We ran DFT-PBEsol on MgAg5Al4 (space group P4/mmm) and found that its ρ_calc is 6.759 g/cc, its ⟨d_NN⟩ is 2.776 Å, its a-axis lattice constant is 3.370 Å, its lattice parameter c is 14.53 Å and its mean first-shell distance at the Ag site is 2.939 Å.
We ran DFT (r2SCAN) on Sc₂PtAl₄Sn₂ (space group I4/mmm) and found that its ρ_calc is 5.892 g/cc, its ⟨d_NN⟩ is 2.696 Å, its a-axis lattice constant is 4.279 Å, its lattice parameter c is 19.40 Å and its average nearest-neighbor distance at the 9-coordinate Sn site is 2.966 Å.
We ran DFT-PBEsol on PbNb₂S₆ (space group P3̄1m) and found that its elastic stiffness c33 is 41.70 GPa, its elastic stiffness c44 is 16.76 GPa, its Poisson's ratio (Hill) is 0.357, its v_L (polycrystal) is 3.676 km s⁻¹, its aggregate shear-wave velocity V_S is 1.735 km s⁻¹ and its Debye temperature derived from elastic moduli is 204.6 K.
When LiCo2IO6 (space group R3) is calculated with hybrid DFT (HSE06) (remark: doubtful: the k-points may have missed a band edge, or a crossing of bands), the calculated band gap is 2.12 eV.
When In₂Al₄As₅Sb (space group P3m1) is calculated with PET-MAD-S 1.6 (machine-learned potential), the K_0 is 61 GPa.
When Sr₂FeNbO₆ (space group C2/m) (uniaxial strain ε = +1.2% along [010]) is calculated with DFT (r2SCAN) (remark: not the ground state), the maximum spin magnetic moment on a single atom is 4.063 μB, the E(ε) − E(0) is 1.330 meV atom⁻¹ and the σ (uniaxial, tension positive) is 2.825 GPa.
When ZrGaNi₆ (space group P4/mmm) is calculated with DFT (r2SCAN), the mean density of states in a window of roughly ±0.2 eV centred on E_F is 0.796 states/eV per atom, the shear modulus (VRH average) is 75.00 GPa, the Hill-averaged Young's modulus is 199.3 GPa, the elastic stiffness c11 is 316.4 GPa, the elastic stiffness c12 is 96.25 GPa and the elastic stiffness c13 is 164.4 GPa.
We ran DFT (r2SCAN) on KAg₃ZrSe₂S₂ (space group Cmm2) and found that its directionally averaged hole effective mass (harmonic mean) is 0.914 m0.
In the lab, C2H3N (Cmc21) at ambient pressure shows a volume of 10.74 Å³/atom (206 K, diffraction). When β-acetonitrile (C2H3N) (space group Cmc21) (at 3 GPa) is calculated with PBEsol+D3(BJ), the cell volume per atom is 7.7 A^3/atom.
When PbSn2ZnSe4 (space group P2/m) is calculated with PET-OMat-S (machine-learned potential), the formation energy is -0.41 eV/atom.
We ran PET-OMat-S (machine-learned potential) on GaNbO₄ (space group Cmmm) (remark: without LO-TO splitting) and found that its ω_max(Γ) is 771 cm^-1.
We ran DFT-PBEsol on SrCaNi₂O₄ (space group I4/mmm) (remark: doubtful) and found that its cell volume per atom is 11.9 A^3/atom.
Experiment gives LaMn7O12 (monoclinic quadruple perovskite I2/m, C2/m) at ambient pressure an ordered moment of 3.86 μB (for Mn, 1.5 K, neutron powder diffraction). When LaMn7O12 (space group Im-3) (at 8 GPa) is calculated with N12, the mean density of states in a window of roughly ±0.4 eV centred on E_F is 0.657 states/eV per atom, the spin polarization near the Fermi level is -40.71 % and the maximum spin magnetic moment on a single atom is 3.572 μB.
When Ag7Cu (space group Fmmm) is calculated with TM, the formation energy is 0.05 eV/atom.
We ran vdW-DF-C09 on Cd₂Pb₂SSe₃ (space group P3m1) and found that its calculated band gap is 1.05 eV.
We ran DFT (r2SCAN) on TaTiAl₁₀ (space group R3̄) and found that its a-axis lattice constant is 4.988 Å, its lattice parameter c is 26.60 Å, its ρ_calc is 4.335 g/cc, its ⟨d_NN⟩ is 2.739 Å, its shortest Ta–neighbor distance in the first coordination shell is 2.761 Å and its maximum first-shell bond length around tantalum is 2.881 Å.
We ran DFT (r2SCAN) on InBPSb (space group P3m1) and found that its average electron effective mass is 0.26 m0.
When L-Mg₂NF is calculated with r²SCAN+D3(BJ), the formation energy is -2.13 eV/atom.
We ran DFT-PBEsol on LuNbN₂ (space group P6₃/mmc) and found that its cell volume per atom is 11.4 A^3/atom.
Experimentally, Cs2NaYbCl6 (Fm-3m) has an optical gap of 4.12 eV (nanostructure, UV-vis absorption). We ran hybrid DFT (HSE06) on Cs2NaYbCl6 (space group Fm-3m) (+2.4% biaxial strain in the (001) plane) (remark: doubtful: two programs disagree under PBEsol; 4f levels left out) and found that its calculated band gap is 6.63 eV.
We ran mBEEF on In₆N₄PAs (space group P3m1) (biaxial ε_∥ = -1%, (0001) plane) and found that its avg. in-plane stress (+ = tension) is -1.686 GPa.
When Mg₂CdZnS₄ (space group P3m1) (ordered P3m1 structure with 30% unlike-atom pairs) is calculated with DFT-PBEsol, the formation energy is -1.05 eV/atom.
We ran HSE06+D3(BJ) on C₂₀H₁₀N₄S₂ (space group P1̄) and found that its cell volume per atom is 11.1 A^3/atom.
We ran hybrid DFT (HSE06) on filled β-cristobalite-type CsTaN₂ and found that its cell volume per atom is 21.9 A^3/atom.
We ran EAM (force field) on WAg (space group Pm-3m) (at 3 GPa) and found that its cell volume per atom is 16.3 A^3/atom.
When Mg₃HfTi₂Ag₆ (space group Cmmm) (under uniaxial strain of +2% in the [100] direction, other dimensions fixed) is calculated with DFT (r2SCAN), the mean density of states in a window of roughly ±0.4 eV centred on E_F is 0.575 states/eV per atom, the spin polarization near the Fermi level is 18.35 %, the maximum spin magnetic moment on a single atom is 1.124 μB, the E(ε) − E(0) is 2.755 meV atom⁻¹ and the σ (uniaxial, tension positive) is 2.434 GPa.
We ran MACE-MPA-0 (machine-learned potential) on IrCo₅Al₂ (space group Amm2) and found that its shear modulus (VRH average) is 55.39 GPa, its Hill-averaged Young's modulus is 150.3 GPa, its Poisson's ratio (Hill) is 0.356, its v_L (polycrystal) is 5.164 km s⁻¹, its aggregate shear-wave velocity V_S is 2.439 km s⁻¹ and its Debye temperature derived from elastic moduli is 356.4 K.
When Ba₃HfMn₂O₉ (space group P3̄m1) is calculated with DFT (r2SCAN) (remark: doubtful), the directionally averaged hole effective mass (harmonic mean) is 1.451 m0.
When LiAgSiSSe₂ (space group P2₁) is calculated with DFT (r2SCAN), the median energy of optical excitations is 5.970 eV.
When Li₈TeSe₃O₁₆ (space group P2) is calculated with mBJ, the average electron effective mass is 1.23 m0.
We ran DFT (r2SCAN) on Ca2WO4 (space group I4/mmm) and found that its calculated band gap is 0.00 eV.
We ran vdW-DF2 on HfW₂S₈ (space group P3̄m1) and found that its average electron effective mass is 0.83 m0.